Calculations on TaLuO₄ (P2/c) with PBE (remark: doubtful) yield a volume of 12.7 Å³/atom. When it is measured, the volume is 11.92 Å³/atom (diffraction).

With PET-OMat-S (machine-learned potential), we obtain for VNiTa2Si2 (Amm2) (at 6 GPa) a volume of 14.0 Å³/atom.

With PBEsol, we obtain for Ga₃InO₆ (R3) (-1.5% axial strain in the [0001] direction) a volume of 10.3 Å³/atom.

Calculations on NaSbSTe (Pmm2) (at 4 GPa) with CHGNet 0.3.0 (machine-learned potential) yield a volume of 24.1 Å³/atom.